C₃₀H₂₄MnN₄O₈ (space group P1̄, no. 2); r2SCAN+rVV10; occupation n_2p per N atom: 3.1; normalized first moment of the occupied N 2p projected density of states about the VBM: -6.10 eV; occupation n_1s per H atom: 0.6; normalized first moment of the occupied H 1s projected density of states about the VBM: -7.37 eV; occupation n_3d per Mn atom: 5.2; normalized first moment of the occupied Mn 3d projected density of states about the VBM: -1.94 eV
Mg₂Ag₃Zn (space group Cmmm, no. 65); r²SCAN; Re εr at 633 nm wavelength: -7.0; optical dielectric constant (imaginary part, 633 nm): 8.4
Mn2TaGa (space group P4/mmm); r²SCAN; interband imaginary permittivity ε″ at 0.5 eV: 32; interband imaginary permittivity ε″ at 0.75 eV: 21; interband imaginary permittivity ε″ at 1 eV: 24; interband imaginary permittivity ε″ at 1.25 eV: 25; interband imaginary permittivity ε″ at 1.5 eV: 27; interband imaginary permittivity ε″ at 2 eV: 21
InVO₄-III; r²SCAN; G: 45.2 GPa; Young's modulus E: 116 GPa; Poisson's ratio (μ): 0.28; density: 4.69 g/cm3; bulk modulus: 80.8 GPa; universal anisotropy factor AU: 0.44; vs experiment: bulk modulus = 69 GPa (powder, synchrotron X-ray diffraction in a diamond-anvil cell); InVO4 (phase not stated): density = 4.61 g/cm³ (crystalline phase)
CaYPt (space group P6̄2m, no. 189); r²SCAN; net spin magnetic moment including spin–orbit interaction: 0.15 μB per formula unit
Y2Ni3ZnGe4 (space group P-4m2); r²SCAN; minimum nickel–germanium bond distance d_min: 2.32 Å; minimum zinc–germanium bond distance d_min: 2.47 Å; minimum yttrium–germanium bond distance d_min: 3.07 Å
Ni₂Ga (space group C2/m, no. 12); r²SCAN; second-order elastic constant C44: 102 GPa; second-order elastic constant C55: 61.6 GPa; second-order elastic constant C66: 114 GPa; second-order elastic constant C15: 37.7 GPa; second-order elastic constant C25: -16.0 GPa; second-order elastic constant C35: -25.0 GPa
Ir₂FeAl (space group Fm3̄m, no. 225); r²SCAN; occupation n_5d per Ir atom: 8.2; normalized first moment of the occupied Ir 5d projected density of states about EF: -3.95 eV; occupation n_3d per Fe atom: 6.4; normalized first moment of the occupied Fe 3d projected density of states about EF: -4.51 eV; occupation n_3p per Al atom: 2.4; normalized first moment of the occupied Al 3p projected density of states about EF: -5.20 eV
TlSrSeBr (space group R3m); r2SCAN+rVV10 shifted to the HSE06 gap; lowest photon energy with direct absorption coefficient α_dir ≥ 1 μm⁻¹: 3.31 eV; calculated onset energy in excess of the band gap Eg: 0.23 eV; lowest photon energy with direct absorption coefficient α_dir ≥ 10 μm⁻¹: 3.88 eV; linear absorption coefficient (direct transitions, 589 nm): 0.00 per μm; theoretical maximum power conversion efficiency of a 0.5 μm thick solar cell from direct absorption: 2.3 %
Y₇Ge₃N₂ (space group Cmmm, no. 65); r²SCAN; average partial charge on yttrium by Bader partitioning: 1.52 e; average partial charge on germanium by Bader partitioning: -2.17 e; average partial charge on nitrogen by Bader partitioning: -2.06 e
Mg₂ScNbO₆ (space group R3, no. 146); r²SCAN; ΔHf: -3.2 eV/atom
K3ZnF5 (space group I4/mcm); r²SCAN; ΔHf: -2.8 eV/atom